* AlInSb2 (space group P3m1, no. 156), +3% biaxial strain in the (11-20) plane: r2SCAN meta-GGA volume 34 Å³/atom
* Fe3N (space group P6322): HSE06 hybrid DFT (remark: doubtful) volume 11 Å³/atom; vs experimental value: volume 10.58 Å³/atom (diffraction)